DFT results

Task: estimate the DFT (LDA) result for a two-dimensional crystal of BiSbSe3 (#160) (2 monolayers).
Answer: electron affinity χ 5.21 eV

Task: estimate the PBE+D3 result for the (110) surface of zinc-blende GaP (F-43m) (9.6 Å film).
Answer: electron affinity χ 4.35 eV
Measurements on it find an electron affinity of 3.45 eV (single crystal, (110) face, cleaved surface, approximate preliminary value, photoemission).

Task: estimate the rev-vdW-DF2 result for a sheet of orthorhombic GeS (Pnma) (4 layers).
Answer: electron affinity χ 3.82 eV
As measured, GeS (Pnma) has an electron affinity of 4.11 eV (photoemission ionisation energy minus band gap).

Task: estimate the DFT (LDA) result for a (11-20)-oriented wurtzite mercury selenide surface (d_slab = 10.9 Å).
Answer: electron affinity χ 4.93 eV

Task: estimate the DFT (LDA) result for the (11-20) surface of InAlCTe (R3m) (3.9 Å film).
Answer: electron affinity χ 3.79 eV

Q: What does PBE+D3(BJ) give for a (100)-oriented cristobalite-type aluminum phosphate surface (#82) (d_slab = 10.2 Å)?
A: The electron affinity χ is 4.58 eV.

Q: What does DFT-r2SCAN give for a (11-20)-oriented PbCdSSe surface (#156) (d_slab = 8.1 Å)?
A: The electron affinity χ is 3.84 eV.

Q: What does PBEsol+D3(BJ) give for the (0001) surface of quartz (silica) (#154) (d_slab = 7.4 Å)?
A: The electron affinity χ is 4.92 eV.
Measurements on SiO2 (amorphous) find an electron affinity of 0.9 eV (300 K, approximate).

Task: estimate the DFT-r2SCAN result for a two-dimensional crystal of Mo2S2SeTe (remark: doubtful).
Answer: electron affinity χ 3.55 eV

Task: estimate the vdW-DF result for a (001)-oriented alpha-cristobalite germanium dioxide surface (#92) (d_slab = 12.6 Å).
Answer: electron affinity χ 5.73 eV

Q: What does DFT-r2SCAN give for the (11-20) surface of In5As2Sb3 (R3m) (9.0 Å film)?
A: The electron affinity χ is 3.87 eV.

Task: estimate the HSE03 result for the (0001) surface of ilmenite NiTiO3 (R-3) (9.2 Å film).
Answer: electron affinity χ 3.14 eV

Task: estimate the rVV10 result for a (11-20)-oriented RbLaS2 surface (#166) (d_slab = 8.5 Å).
Answer: electron affinity χ 1.99 eV

Q: What does revPBE+D3(BJ) give for a two-dimensional crystal of cadmium chloride (#166) (2 monolayers)?
A: The electron affinity χ is 4.17 eV.

Task: estimate the DFT-PBE result for a (10-10)-oriented B6N3AsP2 surface (#157) (d_slab = 13.0 Å).
Answer: electron affinity χ 3.98 eV

Task: estimate the RPBE result for a (11-20)-oriented gallium oxide surface (#148) (d_slab = 7.6 Å).
Answer: electron affinity χ 5.39 eV
When Ga2O3 (C2/m) is measured, the electron affinity is 4 eV.

Task: estimate the r2SCAN+D3(BJ) result for a two-dimensional crystal of Cd2PCl (#156) (layer number N = 1) (remark: doubtful).
Answer: electron affinity χ 4.25 eV

Task: estimate the HSE06@PBE result for a (010)-oriented hafnium silicate surface (#65) (d_slab = 6.5 Å).
Answer: electron affinity χ 4.70 eV

Task: estimate the DFT-r2SCAN result for the (010) surface of InAlB2Sb4 (Cm) (10.1 Å film).
Answer: electron affinity χ 4.41 eV

Q: What does DFT-PBEsol give for a neutral vacant Se site (VSe) (site 1 of 3) in a sheet of Sn2PtS3Se3 (supercell of 27 atoms) (remark: doubtful)?
A: The electron affinity χ is 4.78 eV.

Q: What does DFT-PBEsol give for a (001)-oriented orthorhombic antimony trioxide surface (#56) (d_slab = 8.1 Å)?
A: The electron affinity χ is 3.66 eV.

Q: What does rSCAN give for a two-dimensional crystal of molybdenum sulfide selenide?
A: The electron affinity χ is 3.94 eV.

Task: estimate the DFT (LDA) result for a sheet of ScSbSe2Te (R3m) (1 layer) (remark: doubtful).
Answer: electron affinity χ 5.25 eV

Q: What does DFT-PBE give for the (110) surface of TiNiSi (F-43m) (3.9 Å film)?
A: The electron affinity χ is 3.73 eV.